CuLiMn₃NiO₈ [P2₁3, no. 198]; r2SCAN+U; formation energy per atom -1.75 eV atom⁻¹
Ga₂Ni₂Sb [P3m1, no. 156]; r2SCAN meta-GGA; formation energy per atom -0.19 eV atom⁻¹
VCoB3 [Cmcm]; DFT (PBEsol); mass density 6.19 g/cm3; E_compound − E_competing phases -4 meV atom⁻¹; density of states at the Fermi level 0.34 per eV per atom
CdS₂Zn [R32, no. 155], (02-21) surface; r2SCAN+rVV10; specific surface energy 0.37 J/m^2
LaNiSb₂ [P4/nmm, no. 129]; r2SCAN meta-GGA; net magnetic moment μ 0.00 Bohr magnetons per atom
Ac₂AsSe [Fd-3m, no. 227]; r2SCAN meta-GGA; net magnetic moment μ 0.00 Bohr magnetons per atom
As₂Nb₅Se₂ [C2/m, no. 12]; r2SCAN meta-GGA; formation energy per atom -0.78 eV atom⁻¹
SrCuSF [P4/nmm]; r2SCAN meta-GGA; cell volume per atom 16.7 Å³ per atom [experiment: volume = 16.94 Å³/atom (diffraction)]